DFT results

According to GW (G0W0@PBE), rock-salt strontium telluride (+3.6% equibiaxial strain in (111)) has a computed band gap of 2.70 eV. Experiment gives unstrained SrTe (Fm-3m) a smallest direct gap of 3.6 eV (optical spectroscopy).
At the MACE-MPA-0 (machine-learned potential) level, rhombohedral C1 Nb1 S1 V1 [#160] shows a lowest optical phonon at the zone centre (negative if imaginary) of 118.3 cm⁻¹.
At the PBEsol level, trigonal Al1 Ga1 P2 [#156] (uniaxial [0001] strain of +1%) shows a lattice constant a of 3.840 Å, a lattice constant c of 6.396 Å, a density of 3.226 g/cm³, a mean distance to the nearest neighbour of 2.362 Å, a shortest distance from Ga to its first shell of neighbours of 2.363 Å and a longest distance from Ga to its first shell of neighbours of 2.378 Å.
According to r2SCAN+SOC, trigonal Ag1 Cu1 In2 [#156] (remark: doubtful: it includes the strain energy of another functional's geometry) has a formation energy of 0.15 eV per atom.
At the PBEsol level, rutile germanium dioxide [#136] shows a shear modulus (Hill average) of 131.1 GPa, a Young's modulus (Hill average) of 330.2 GPa, an elastic constant C11 of 289.2 GPa, an elastic constant C12 of 172.1 GPa and an elastic constant C13 of 167.5 GPa. In the lab, it shows a shear modulus of 150.9 GPa (rutile, 293 K, Hill average of single-crystal elastic constants, ultrasonic pulse), a Young's modulus of 378 GPa (tetragonal), a C11 of 337.2 GPa (rutile structure, 298 K), a C12 of 188.2 GPa (rutile structure, 298 K) and a C13 of 187.4 GPa (rutile structure, 298 K).
According to PW91, α-germanium telluride has a computed band gap of 0.51 eV. Experiment gives it an optical gap of 0.8 eV (crystalline, approximate absorption edge, probably Burstein-shifted above the true gap).
At the r2SCAN+D4 level, cubic K3 Na5 S4 [#215] (remark: doubtful: it includes the strain energy of another functional's geometry) shows an energy of mixing from Na2S and K2S in the Fm-3m structure of 61.31 meV/atom.
According to HSE06@PBE, 6H-silicon carbide (+2.4% biaxial strain in (11-20), no Poisson relaxation) has a computed smallest direct gap of 4.061 eV. Measurements on unstrained SiC (3C, F-43m) find a smallest direct gap of 5.8 eV (X5v-X1c critical point transition, assigned with band calculation, reflectivity).
At the r2SCAN level, fluorite-type niobium dihydride [#225] (uniaxial [001] strain of -1.2%) (remark: without LO-TO splitting) shows a highest zone-center phonon frequency of 1302 cm⁻¹.
According to r2SCAN, tetragonal Ge2 Ta1 Ti1 [#123] (remark: doubtful) has a mean Fermi velocity of 4.434 10⁵ m/s.
At the PBE level, TiRhCuAl [P4mm] shows a density of states within about 0.2 eV of the Fermi level of 0.780 states/eV per atom and a mean Fermi velocity of 3.070 10⁵ m/s.
At the PBE level, CsCl-type IrAl shows a mean Fermi velocity of 4.365 10⁵ m/s, a shear modulus (Hill average) of 90.96 GPa, a Young's modulus (Hill average) of 241.3 GPa, an elastic constant C11 of 305.7 GPa, an elastic constant C12 of 195.2 GPa and an elastic constant C44 of 127.0 GPa.